| formula | symmetry | case | functional | remark | result | measured |
|---|---|---|---|---|---|---|
| AgAlS2 | R-3m | Cu substituting for Ag, 14.3% Cu | EV93 | - | calculated largest eigenvalue gap in the neighborhood of the Fermi level 2.196 eV; calculated HOMO-LUMO gap 2.196 eV | undoped AgAlS2 (I-42d): band gap = 3.13 eV (single crystal, room-temperature gap) |
| MgNbRuAl | F-43m | - | LDA (VWN) | - | calculated largest eigenvalue gap in the neighborhood of the Fermi level 0.320 eV; calculated HOMO-LUMO gap 0.320 eV | - |
| ordered Hf0.5Ti0.5S1.25Se0.75 | P3m1 | - | HSE06+D3(BJ) | - | calculated largest eigenvalue gap in the neighborhood of the Fermi level 0.562 eV; calculated HOMO-LUMO gap 0.562 eV | - |
| MgZn2Se2Te | P2_1 | - | DFT (PBEsol) | - | calculated largest eigenvalue gap in the neighborhood of the Fermi level 1.082 eV; calculated HOMO-LUMO gap 1.082 eV | - |
| Sr2AsI | R-3m | Ba substitutional on Sr, substitution level 1/14 | hybrid DFT (HSE06) | - | calculated largest eigenvalue gap in the neighborhood of the Fermi level 2.184 eV; calculated HOMO-LUMO gap 2.184 eV | - |
| LiMnO2 | Fddd | - | hybrid DFT (HSE06) | - | calculated largest eigenvalue gap in the neighborhood of the Fermi level 3.519 eV; calculated HOMO-LUMO gap 3.519 eV; maximum local spin moment 3.454 Bohr magnetons | LiMnO2 (Pmmn): ordered moment = 3.69 μB (for Mn, 11 K, neutron powder diffraction) |
| monoclinic Ga2Se3 | - | - | HLE16 | - | calculated largest eigenvalue gap in the neighborhood of the Fermi level 1.685 eV; calculated HOMO-LUMO gap 1.685 eV | band gap = 1.96 eV (β, 300 K, indirect, electroabsorption) |
| ordered GaP0.2As0.4Sb0.4 | I-4m2 | neutral Sb vacancy, 30-atom simulation cell | DFT (r2SCAN) | - | calculated largest eigenvalue gap in the neighborhood of the Fermi level 0.302 eV; calculated HOMO-LUMO gap 0.000 eV | - |
| ordered Ga0.4Al0.6N | Imm2 | Ge substitutional on Ga, substitution level 1/10 | DFT (r2SCAN) | - | calculated largest eigenvalue gap in the neighborhood of the Fermi level 3.516 eV; calculated HOMO-LUMO gap 0.000 eV | Ga0.4Al0.6N (alloy, wurtzite, P63mc): band gap = 4.72 eV (film, 295 K, optical transmission) |
| InGaAlAs3 | C2 | neutral Ga-on-As antisite (next to 2 Al, 1 Ga and 1 In), 36-atom cell | SCAN0 | doubtful: the moment doesn't fit the electron count, so bands are partly filled on this k-mesh | calculated largest eigenvalue gap in the neighborhood of the Fermi level 0.624 eV; calculated HOMO-LUMO gap 0.000 eV; total spin moment ms of the cell 1 Bohr magnetons; maximum local spin moment 0.149 Bohr magnetons | - |
| ilmenite-type NiTiO3 | - | Ge substitutional on Ni, substitution level 1/8 | hybrid DFT (HSE06) | not the ground state | calculated largest eigenvalue gap in the neighborhood of the Fermi level 3.044 eV; calculated HOMO-LUMO gap 0.000 eV; total spin moment ms of the cell 12 Bohr magnetons; maximum local spin moment 1.703 Bohr magnetons | - |
| ordered Mg0.5Cd0.5Se | Cm | Ag substitutional on Cd (site 2 of 2), substitution level 1/8 | hybrid DFT (HSE06) | - | calculated largest eigenvalue gap in the neighborhood of the Fermi level 1.800 eV; total spin moment ms of the cell 0.999 Bohr magnetons; maximum local spin moment 0.192 Bohr magnetons | - |
| ordered Sc0.5Al0.5N | C2/m | Sn substitutional on Al (site 3 of 3), substitution level 1/8 | DFT (r2SCAN) | - | calculated largest eigenvalue gap in the neighborhood of the Fermi level 1.388 eV; calculated HOMO-LUMO gap 0.000 eV | - |
| BaGa2B2O7 | Cmcm | - | hybrid DFT (HSE06) | - | calculated largest eigenvalue gap in the neighborhood of the Fermi level 5.991 eV; calculated HOMO-LUMO gap 5.991 eV | - |
| Ga4NP2As | Pmm2 | S substituting for As, 1 in 4 | WC | - | calculated largest eigenvalue gap in the neighborhood of the Fermi level 0.221 eV; calculated HOMO-LUMO gap 0.000 eV | - |
| Sr2AlNbO6 | Fm-3m | Cr substituting for Nb, 1 in 4 | LC-ωPBE | doubtful: the run may have ended in a false, metastable or unconverged electronic or spin state | calculated largest eigenvalue gap in the neighborhood of the Fermi level 2.670 eV; calculated HOMO-LUMO gap 0.000 eV | - |
| Al2Ti2GeO9 | C2/m | H substitutional on O (site 3 of 7), substitution level 1/18 | hybrid DFT (HSE06) | doubtful | calculated largest eigenvalue gap in the neighborhood of the Fermi level 2.146 eV; calculated HOMO-LUMO gap 1.656 eV; total spin moment ms of the cell 1 Bohr magnetons; maximum local spin moment 0.315 Bohr magnetons | - |
| ordered Sc0.25In0.5Al0.25N | P2/m | As substitutional on N (next to 2 Al, 3 In and 1 Sc), substitution level 1/16 | MS0 | - | calculated largest eigenvalue gap in the neighborhood of the Fermi level 1.060 eV; calculated HOMO-LUMO gap 1.060 eV | - |
| Sr3GeO5 | P-43m | neutral Ge vacancy, 36-atom simulation cell | DFT (r2SCAN) | - | calculated largest eigenvalue gap in the neighborhood of the Fermi level 1.333 eV; calculated HOMO-LUMO gap 1.333 eV | - |
| ordered Mg0.625Zn0.375O | I4/mmm | Cd substitutional on Mg (site 2 of 2), substitution level 1/10 | hybrid DFT (HSE06) | - | calculated largest eigenvalue gap in the neighborhood of the Fermi level 3.142 eV; calculated HOMO-LUMO gap 3.142 eV | - |
| KNa2PO3S | Cm | neutral S vacancy, 32-atom simulation cell | hybrid DFT (HSE06) | - | calculated largest eigenvalue gap in the neighborhood of the Fermi level 3.502 eV; calculated HOMO-LUMO gap 3.502 eV | - |
| ordered Cd0.5Hg0.5S0.5Se0.5 | Cm | - | hybrid DFT (HSE06) | - | calculated largest eigenvalue gap in the neighborhood of the Fermi level 0.808 eV; calculated HOMO-LUMO gap 0.808 eV | - |
| Gd2Mo3O12 | P-42_1m | S substitutional on O (site 3 of 4), substitution level 1/24 | RS-DDH | - | calculated largest eigenvalue gap in the neighborhood of the Fermi level 4.774 eV; calculated HOMO-LUMO gap 4.774 eV; total spin moment ms of the cell 28 Bohr magnetons; maximum local spin moment 6.929 Bohr magnetons | - |
| Li7TaO6 | R3 | Mn substitutional on Li (site 1 of 3), substitution level 1/14 | DFT (PBEsol) | doubtful | calculated largest eigenvalue gap in the neighborhood of the Fermi level 1.353 eV | - |
| CrVO4-type InPO4 | Cmcm | - | PBE0 | - | calculated largest eigenvalue gap in the neighborhood of the Fermi level 5.208 eV; calculated HOMO-LUMO gap 5.208 eV | band gap = 3.8 eV |
| LuScZrO5 | Cmc21 | neutral Lu vacancy, 32-atom cell | WC | - | calculated largest eigenvalue gap in the neighborhood of the Fermi level 3.265 eV; calculated HOMO-LUMO gap 0.168 eV | - |
| SnGeSi2O8 | P2 | neutral Si vacancy (site 1 of 2), 24-atom cell | RS-DDH | doubtful | calculated largest eigenvalue gap in the neighborhood of the Fermi level 2.575 eV | - |
| SrSnO3 | Imma | Ba substitutional on Sr, substitution level 1/6 | DSH | - | calculated largest eigenvalue gap in the neighborhood of the Fermi level 4.430 eV; calculated HOMO-LUMO gap 4.430 eV | undoped SrSnO3 (Pnma): band gap = 4.16 eV |
| ordered In0.5Ga0.25Al0.25Sb | P-4m2 | - | hybrid DFT (HSE06) | - | calculated largest eigenvalue gap in the neighborhood of the Fermi level 0.714 eV; calculated HOMO-LUMO gap 0.714 eV | - |
| ordered BiSbS0.5Te2.5 | - | neutral Sb antisite on the Te site (site 1 of 5) in a sheet, 20-atom simulation cell | DFT (PBEsol) | - | calculated largest eigenvalue gap in the neighborhood of the Fermi level 0.614 eV; calculated HOMO-LUMO gap 0.000 eV | - |
| ordered In0.5Al0.5P0.5As0.5 | P-4m2 | C substitutional on P, substitution level 1/8 | hybrid DFT (HSE06) | - | calculated largest eigenvalue gap in the neighborhood of the Fermi level 1.701 eV; calculated HOMO-LUMO gap 0.000 eV | - |
| KAgRuF6 | P312 | neutral He interstitial defect, 27-atom simulation cell | DFT-LDA | doubtful: the cells may differ in a second way, such as a distortion that only some of them made, so their differences needn't come from the stated change | calculated largest eigenvalue gap in the neighborhood of the Fermi level 1.638 eV; calculated HOMO-LUMO gap 0.000 eV | - |